[MACE-MPA-0 (machine-learned potential)] Pb2HfRuO6 in I4/m, no. 87 (remark: without LO-TO splitting): highest phonon wavenumber at q = 0 (without LO–TO splitting) = 721 cm⁻¹
[r2SCAN meta-GGA] PtSe2, sheet, keeping the HfSe2 lattice (remark: without LO-TO splitting): highest phonon wavenumber at q = 0 (without LO–TO splitting) = 229 cm⁻¹
[PET-OMAD-S (machine-learned potential)] Hg3S2Se in P-3m1, no. 164 (remark: without LO-TO splitting): highest phonon wavenumber at q = 0 (without LO–TO splitting) = 215 cm⁻¹
[PET-MAD-S 1.6+D3(BJ) (machine-learned potential)] Li5NCl2 in R-3m, no. 166, under an applied pressure of 3 GPa (remark: without LO-TO splitting): highest phonon wavenumber at q = 0 (without LO–TO splitting) = 751 cm⁻¹
[PET-MAD-S 1.6 (machine-learned potential)] PbMg2S2Se in P3m1 (remark: without LO-TO splitting): highest phonon wavenumber at q = 0 (without LO–TO splitting) = 352 cm⁻¹
[DFT (PBEsol)] orthorhombic RuB2, +2.4% (001) biaxial strain (remark: without LO-TO splitting): highest phonon wavenumber at q = 0 (without LO–TO splitting) = 752 cm⁻¹
[DFT-LDA] HfSSe in P3m1, +3% biaxial strain in the (0001) plane (remark: without LO-TO splitting): highest phonon wavenumber at q = 0 (without LO–TO splitting) = 285 cm⁻¹
[DFT (PBEsol)] ordered MgSe0.5Te0.5 in R3m, no. 160 (remark: without LO-TO splitting): highest phonon wavenumber at q = 0 (without LO–TO splitting) = 297 cm⁻¹
[DFT (PBE)] Ga2AlP3 in Imm2, no. 44 (remark: without LO-TO splitting): highest phonon wavenumber at q = 0 (without LO–TO splitting) = 423 cm⁻¹
[SevenNet-0 (machine-learned potential)] Sb2Ti2O7 in Fd-3m (remark: without LO-TO splitting): highest phonon wavenumber at q = 0 (without LO–TO splitting) = 692 cm⁻¹
[DFT (PBE)] TaRhCo2 in P4/mmm, no. 123 (remark: without LO-TO splitting): highest phonon wavenumber at q = 0 (without LO–TO splitting) = 246 cm⁻¹
[optB88-vdW] B2 CdY in Pm-3m, no. 221 (remark: without LO-TO splitting): highest phonon wavenumber at q = 0 (without LO–TO splitting) = 119 cm⁻¹
[MACE-MPA-0 (machine-learned potential)] GaAlNP in P3m1, no. 156 (remark: without LO-TO splitting): highest phonon wavenumber at q = 0 (without LO–TO splitting) = 654 cm⁻¹
[Stillinger-Weber (force field)] zinc-blende HgSe in F-43m, no. 216, under an applied pressure of 1 GPa (remark: without LO-TO splitting): highest phonon wavenumber at q = 0 (without LO–TO splitting) = 220 cm⁻¹; vs lab value: HgSe (F-43m) at ambient pressure: highest zone-centre phonon = 132 cm⁻¹ (far-infrared reflectivity)
[DFT (PBEsol)] ScAlAs2 in P4/mmm (remark: without LO-TO splitting): highest phonon wavenumber at q = 0 (without LO–TO splitting) = 268 cm⁻¹
[SevenNet-0 (machine-learned potential)] Sr2PbSnO6 in I4/m (remark: without LO-TO splitting): highest phonon wavenumber at q = 0 (without LO–TO splitting) = 657 cm⁻¹
[r2SCAN meta-GGA] MoTe2, sheet, +1.2% equibiaxial in-plane strain (remark: without LO-TO splitting): highest phonon wavenumber at q = 0 (without LO–TO splitting) = 290 cm⁻¹
[PET-OMat-S (machine-learned potential)] CrAu7 in Fm-3m, no. 225 (remark: without LO-TO splitting): highest phonon wavenumber at q = 0 (without LO–TO splitting) = 165 cm⁻¹
[GFN1-xTB (tight binding)] GeSi5 in P2/m, at 3 GPa (remark: without LO-TO splitting): highest phonon wavenumber at q = 0 (without LO–TO splitting) = 473 cm⁻¹
[PET-OMAD-S (machine-learned potential)] WC-type NbN (remark: without LO-TO splitting): highest phonon wavenumber at q = 0 (without LO–TO splitting) = 540 cm⁻¹
[EAM (force field)] Fe2Co2Pt in R3m, no. 160 (remark: without LO-TO splitting): highest phonon wavenumber at q = 0 (without LO–TO splitting) = 285 cm⁻¹
[MACE-MPA-0 (machine-learned potential)] RuCoCdAl in P4mm, no. 99 (remark: without LO-TO splitting): highest phonon wavenumber at q = 0 (without LO–TO splitting) = 246 cm⁻¹
[PET-OMat-S (machine-learned potential)] Ga3Al2As4Bi in R3m, no. 160 (remark: without LO-TO splitting): highest phonon wavenumber at q = 0 (without LO–TO splitting) = 340 cm⁻¹
[GFN1-xTB (tight binding)] zinc-blende GaN, +1% uniaxial deformation along [111] (remark: without LO-TO splitting): highest phonon wavenumber at q = 0 (without LO–TO splitting) = 408 cm⁻¹; vs lab value: unstrained GaN (F-43m): highest zone-centre phonon = 552 cm⁻¹